{"formula": "ordered Sr0.5Ca0.5O", "sg": "R-3m, rhombohedral", "case": "superlattice with a 2 + 2 repeat", "xc": "hybrid DFT (HSE06)", "atomic volume [A^3/atom]": 15.5}
{"formula": "Al4Pt3Ni3Co2", "sg": "Pm, monoclinic", "case": "superlattice with a 1 + 1 repeat", "xc": "DFT (PBEsol)", "net magnetization [Bohr magnetons per atom]": 0.16}
{"formula": "Pd3Co", "sg": "I4/mmm, tetragonal", "xc": "HISS", "density of states within about 0.4 eV of the Fermi energy [states/eV per atom]": 0.366, "degree of spin polarisation around E_F [%]": -36.66, "maximum atom-resolved spin moment [μB]": 2.739, "lab value": "Pd3Co (phase not stated): ordered moment 1.92 μB (for Co, neutron diffraction)"}
{"formula": "A15 AlMo3", "xc": "PET-MAD-S 1.6 (machine-learned potential)", "ΔE_f [eV per atom]": -0.25}
{"formula": "In2SeSH2", "sg": "Pm, monoclinic", "case": "superlattice with a 2 + 2 repeat", "xc": "PET-OMAD-S+D3(BJ) (machine-learned potential)", "remark": "doubtful: it relaxed to a cell whose proportions differ from the given one's by over 8%", "ΔE_f [eV per atom]": -0.31}
{"formula": "Ni4Mn2PtFe", "sg": "Amm2, orthorhombic", "xc": "SevenNet-0 (machine-learned potential)", "atomic volume [A^3/atom]": 11.8}
{"formula": "BaKSb", "sg": "P63/mmc, hexagonal", "xc": "DFT (PBEsol)", "elastic stiffness coefficient c44 [GPa]": 16.46, "isotropic Poisson ratio (VRH)": 0.258, "longitudinal sound velocity v_l (polycrystalline) [km/s]": 3.159, "transverse wave speed c_T in a polycrystalline solid [km/s]": 1.803, "Θ_D (elastic) [K]": 178.4}
{"formula": "NiPt2Hf3", "sg": "P21/m, monoclinic", "xc": "r²SCAN-L", "remark": "doubtful: it includes the strain energy of another functional's geometry", "ΔE_f [eV per atom]": -0.90}
{"formula": "ordered Cd0.5Hg0.5Se", "sg": "P4/mmm, tetragonal", "case": "superlattice with a 3 + 3 repeat", "xc": "hybrid DFT (HSE06)", "calculated band gap E_g [eV]": 0.00}
{"formula": "Y2AlSn2", "sg": "Immm", "xc": "DFT (r2SCAN)", "ΔE_f [eV per atom]": -0.66}
{"formula": "ordered Ga0.5Al0.5O", "sg": "R-3m, rhombohedral", "xc": "DFT (r2SCAN)", "density of states within about 0.4 eV of the Fermi energy [states/eV per atom]": 0.022}
{"formula": "Ir3Cr", "sg": "Pm-3m, cubic", "xc": "PBEsol+DMFT", "long-time d-shell moment in the paramagnet (maximum over sites) [μB]": 0.995, "largest unscreened (instantaneous) d-shell local moment [μB]": 2.252, "ratio of the quasiparticle effective mass to the band mass": 1.690}
{"formula": "BaSrIn2Sn2H2", "sg": "Pm", "case": "1 + 1 superlattice", "xc": "PBEsol+D3(BJ)", "remark": "doubtful: it includes the strain energy of another functional's geometry", "ΔE_f [eV per atom]": -0.48}
{"formula": "CoMnGe", "sg": "Pnma, orthorhombic", "xc": "DFT (PBEsol)", "density of states within about 0.4 eV of the Fermi energy [states/eV per atom]": 0.647, "degree of spin polarisation around E_F [%]": -29.34, "maximum atom-resolved spin moment [μB]": 3.004, "lab value": "ordered moment 3.54 μB (for Mn, 1.2 K, neutron powder diffraction)"}
{"formula": "rutile WO2", "xc": "DFT (r2SCAN)", "density of states within about 0.4 eV of the Fermi energy [states/eV per atom]": 0.306, "shear modulus (VRH average) [GPa]": 160.1, "Young's modulus E in the Hill approximation [GPa]": 411.0, "elastic stiffness coefficient c11 [GPa]": 463.9, "elastic stiffness coefficient c12 [GPa]": 347.6, "elastic stiffness coefficient c13 [GPa]": 173.8}
{"formula": "ordered RbAl0.5Ga0.5S2", "sg": "C2, monoclinic", "case": "superlattice with a 1 + 1 repeat", "xc": "hybrid DFT (HSE06)", "density ρ [g cm⁻³]": 2.507, "average nearest-neighbor distance [Å]": 2.532, "cell parameter a [Å]": 12.44, "b lattice parameter [Å]": 7.175, "c lattice constant [Å]": 5.876, "conventional-cell β [°]": 88.64}
{"formula": "In2AgCuAu8", "sg": "Pmma, orthorhombic", "case": "superlattice with a 2 + 2 repeat", "xc": "hybrid DFT (HSE06)", "calculated band gap E_g [eV]": 0.00}
{"formula": "ordered ScTa0.5Nb0.5N2", "sg": "R3m, rhombohedral", "case": "superlattice with a 1 + 1 repeat", "xc": "vdW-DF3-opt1", "density of states within about 0.4 eV of the Fermi energy [states/eV per atom]": 0.093}
{"formula": "L12 Pt3Ti", "sg": "Pm-3m, cubic", "xc": "PET-OMat-S (machine-learned potential)", "atomic volume [A^3/atom]": 15.3, "lab value": "volume 14.80 Å³/atom (diffraction)"}
{"formula": "Au4TiCu", "sg": "Amm2", "case": "1 + 1 superlattice", "xc": "DFT (r2SCAN)", "density of states within about 0.4 eV of the Fermi energy [states/eV per atom]": 0.575, "degree of spin polarisation around E_F [%]": 24.04, "maximum atom-resolved spin moment [μB]": 0.683}
{"formula": "InCu6Ag", "sg": "P-6m2, hexagonal", "xc": "hybrid DFT (HSE06)", "remark": "doubtful: the k-mesh, or the interpolation on it, may be too coarse", "density of states within about 0.4 eV of the Fermi energy [states/eV per atom]": 0.185}
{"formula": "ordered TaMo0.5W0.5N", "sg": "P4mm, tetragonal", "case": "superlattice with a 1 + 1 repeat", "xc": "PET-OMat-S (machine-learned potential)", "atomic volume [A^3/atom]": 12.6}
{"formula": "AuCoCaSiGe", "sg": "P-4m2, tetragonal", "case": "superlattice with a 2 + 2 repeat", "xc": "PET-OMat-S (machine-learned potential)", "bulk modulus B_0 [GPa]": 85}
{"formula": "NiCu", "sg": "P-3m1, trigonal", "case": "superlattice with a 2 + 2 repeat", "xc": "DFT (r2SCAN)", "density of states within about 0.4 eV of the Fermi energy [states/eV per atom]": 0.871, "degree of spin polarisation around E_F [%]": -63.69, "maximum atom-resolved spin moment [μB]": 0.632}
{"formula": "PtV5", "sg": "Cmmm, orthorhombic", "xc": "hybrid DFT (HSE06)", "density of states within about 0.4 eV of the Fermi energy [states/eV per atom]": 0.518}
{"formula": "Zn4SeTe3", "sg": "R3m", "xc": "DFT (PBEsol)", "elastic stiffness coefficient c33 [GPa]": 99.04, "elastic stiffness coefficient c44 [GPa]": 21.74, "maximum zone-centre vibrational frequency of the computational cell [cm-1]": 219.8, "median of the optical transition energies [eV]": 4.444, "isotropic Poisson ratio (VRH)": 0.298, "longitudinal sound velocity v_l (polycrystalline) [km/s]": 3.905}
{"formula": "AuPd", "sg": "R-3m, rhombohedral", "case": "superlattice with a 4 + 4 repeat", "xc": "DFT-LDA", "density of states within about 0.4 eV of the Fermi energy [states/eV per atom]": 0.865}
{"formula": "TiRhCu2Ni2", "sg": "P-4m2", "case": "2 + 2 superlattice", "xc": "DFT (PBEsol)", "calculated band gap E_g [eV]": 0.00}
{"formula": "AlCo4Mn2Ge", "sg": "P4/mmm, tetragonal", "case": "superlattice with a 1 + 1 repeat", "xc": "MGGAC", "density of states within about 0.4 eV of the Fermi energy [states/eV per atom]": 0.518, "degree of spin polarisation around E_F [%]": 35.28, "maximum atom-resolved spin moment [μB]": 3.184}
{"formula": "V2LuLaO8", "sg": "P2/c, monoclinic", "case": "superlattice with a 2 + 2 repeat", "xc": "PET-MAD-S 1.6 (machine-learned potential)", "shear modulus (VRH average) [GPa]": 42.14, "Young's modulus E in the Hill approximation [GPa]": 112.6, "isotropic Poisson ratio (VRH)": 0.336, "longitudinal sound velocity v_l (polycrystalline) [km/s]": 5.624, "transverse wave speed c_T in a polycrystalline solid [km/s]": 2.794, "Θ_D (elastic) [K]": 387.9}
{"formula": "CsCl-type RuHf", "xc": "MS-PBEl", "density of states within about 0.4 eV of the Fermi energy [states/eV per atom]": 0.229}
{"formula": "Al5W", "sg": "P6322, hexagonal", "xc": "mBEEF", "calculated band gap E_g [eV]": 0.00}